{"compound": "MgZnSn₂O₆", "space_group": "Pm, No. 6", "system": "+0.5% uniaxial strain along [010]", "method": "PBEsol", "volume per atom [Å^3/atom]": 11.8}
{"compound": "thortveitite-type Ca₂As₂O₇", "method": "PBEsol", "volume per atom [Å^3/atom]": 14.5}
{"compound": "MoSnSi", "space_group": "P3212", "system": "-1% biaxial strain in the (0001) plane", "method": "r2SCAN+D3(BJ)", "volume per atom [Å^3/atom]": 16.0}
{"compound": "PbZrO₃", "space_group": "Amm2, No. 38", "system": "+1.6% biaxial strain in the (010) plane", "method": "LDA", "volume per atom [Å^3/atom]": 14.3, "measured": "unstrained PbZrO3 (Amm2): volume 14.36 Å³/atom (diffraction)"}
{"compound": "Co₂NiCu₂", "space_group": "Imm2, No. 44", "system": "+0.5% biaxial strain in the (010) plane", "method": "EAM (force field)", "volume per atom [Å^3/atom]": 11.4}
{"compound": "ZrTi₃O₈", "space_group": "Cm, No. 8", "system": "+1% biaxial strain in the (010) plane", "method": "rigid-ion Morse (force field)", "volume per atom [Å^3/atom]": 12.4}
{"compound": "Cs5SeCl3", "space_group": "P-62m", "method": "LDA", "volume per atom [Å^3/atom]": 53.6}
{"compound": "TaWS₂Se₂", "space_group": "P3m1, No. 156", "system": "at 1.5 GPa", "method": "PBE+D3(BJ)", "volume per atom [Å^3/atom]": 18.8}
{"compound": "LaB₆", "space_group": "Pm3̄m, No. 221", "system": "-1.5% uniaxial strain along [001]", "method": "PBEsol+D3(BJ)", "volume per atom [Å^3/atom]": 9.7, "measured": "unstrained LaB6 (Pm-3m): volume 10.26 Å³/atom (diffraction)"}
{"compound": "SiGe", "space_group": "P6₃mc, No. 186", "method": "GFN1-xTB (tight binding)", "volume per atom [Å^3/atom]": 23.1}
{"compound": "rock-salt HfN", "method": "optB88-vdW", "volume per atom [Å^3/atom]": 11.5, "measured": "volume 11.53 Å³/atom (diffraction)"}
{"compound": "lacunar spinel V₄AlS₈", "space_group": "F4̄3m, No. 216", "method": "SevenNet-0 (machine-learned potential)", "volume per atom [Å^3/atom]": 17.6}
{"compound": "Bi₂ScAlO₆", "space_group": "P4/mmm, No. 123", "system": "at 16 GPa", "method": "PBE", "volume per atom [Å^3/atom]": 11.3}
{"compound": "Al₂AsSb", "space_group": "R3m, No. 160", "system": "+2% uniaxial strain along [11-20]", "method": "optB88-vdW", "volume per atom [Å^3/atom]": 27.2}
{"compound": "BaAl₂ZrO₆", "space_group": "P4/mmm, No. 123", "method": "rSCAN", "volume per atom [Å^3/atom]": 10.4}
{"compound": "Co₄MgPb", "space_group": "P6̄m2, No. 187", "system": "at 10 GPa", "method": "PBEsol", "volume per atom [Å^3/atom]": 12.6}
{"compound": "CdZn₅O₆", "space_group": "P3m1, No. 156", "method": "PET-OMAD-S (machine-learned potential)", "volume per atom [Å^3/atom]": 12.4}
{"compound": "AgCu2Al", "space_group": "F-43m", "method": "EAM (force field)", "volume per atom [Å^3/atom]": 14.6}
{"compound": "rhombohedral BaTiO₃", "system": "+2% biaxial strain in the (0001) plane", "method": "AM05", "volume per atom [Å^3/atom]": 13.5, "measured": "unstrained BaTiO3 (R3m): volume 12.83 Å³/atom (diffraction)"}
{"compound": "InAlGa₂N₃P", "space_group": "Pm, No. 6", "system": "-1% biaxial strain in the (001) plane", "method": "PBE", "volume per atom [Å^3/atom]": 14.4}
{"compound": "TiVMoN₃", "space_group": "P3m1, No. 156", "system": "at 6 GPa", "method": "PBE", "volume per atom [Å^3/atom]": 9.3}
{"compound": "Sr₄Bi₃", "space_group": "I4̄3d, No. 220", "system": "+2.4% uniaxial strain along [111]", "method": "PET-MAD-S 1.6 (machine-learned potential)", "volume per atom [Å^3/atom]": 37.6, "measured": "unstrained Sr4Bi3 (I-43d): volume 36.81 Å³/atom (diffraction)"}
{"compound": "Ce₂GaSb₄As", "space_group": "I4mm, No. 107", "system": "-3.6% biaxial strain in the (001) plane", "method": "r2SCAN", "volume per atom [Å^3/atom]": 24.2}
{"compound": "4H hexagonal Ag", "method": "optB88-vdW", "volume per atom [Å^3/atom]": 17.5, "measured": "volume 18.04 Å³/atom (diffraction)"}
{"compound": "rock-salt TiN", "space_group": "Fm-3m", "system": "+1.5% biaxial strain in the (001) plane", "method": "optB86b-vdW", "volume per atom [Å^3/atom]": 9.7, "measured": "unstrained TiN (Fm-3m): volume 9.49 Å³/atom (diffraction)"}
{"compound": "Pb₂ZrTiO₆", "space_group": "I4/m, No. 87", "system": "+1.5% biaxial strain in the (001) plane", "method": "MACE-MPA-0 (machine-learned potential)", "volume per atom [Å^3/atom]": 13.8}
{"compound": "InGaO3", "space_group": "R3c", "method": "PBE", "volume per atom [Å^3/atom]": 11.5, "measured": "InGaO3 (P63/mmc): volume 11.42 Å³/atom (diffraction)"}
{"compound": "Fe₆ZnO₈", "space_group": "Fm3̄m, No. 225", "method": "PBE+U", "volume per atom [Å^3/atom]": 14.0}
{"compound": "VSi₄C₄Sn", "space_group": "P3m1, No. 156", "method": "PET-OMat-S (machine-learned potential)", "volume per atom [Å^3/atom]": 13.0}
{"compound": "MgHgZn₂S₄", "space_group": "P3m1, No. 156", "system": "-1.2% biaxial strain in the (0001) plane", "method": "PET-OMat-S (machine-learned potential)", "volume per atom [Å^3/atom]": 22.2}
{"compound": "fluorite-type AuAl₂", "method": "r2SCAN", "volume per atom [Å^3/atom]": 18.2, "measured": "volume 18.00 Å³/atom (diffraction)"}
{"compound": "B2 ZrOs", "method": "PET-OMat-S (machine-learned potential)", "volume per atom [Å^3/atom]": 17.7, "measured": "volume 17.37 Å³/atom (diffraction)"}